First-principles data

When CaFCl (P4/nmm) (+0.75% biaxial strain in the (001) plane) is calculated with DFT (PBE), the cell volume per atom is 18 A^3/atom. Measurements on unstrained CaFCl (P4/nmm) find a volume of 17.23 Å³/atom (diffraction). When SrCaZr2O6 (I-42m) is calculated with SevenNet-0 (machine-learned potential), the ΔHf is -3.2 eV/atom. We ran DFT (PBEsol) on GeTe (P63/mmc) (on the lattice of SnTe) (remark: doubtful) and found that its hole effective mass (harmonic mean over directions) is 0.152 mₑ. Measurements on GeTe (R3m) find a hole mass of 0.3 m_e (2e+20 carriers per cm³, density-of-states). When double perovskite Sr2AlSbO6 (+1.5% uniaxial strain along [110]) is calculated with DFT (PBE), the minimum optical phonon frequency ω_min at the Γ point (imaginary modes negative) is -100.3 cm^-1, the average electronic part of the relative permittivity is 4.021 and the directionally averaged long-wavelength refractive index is 2.005.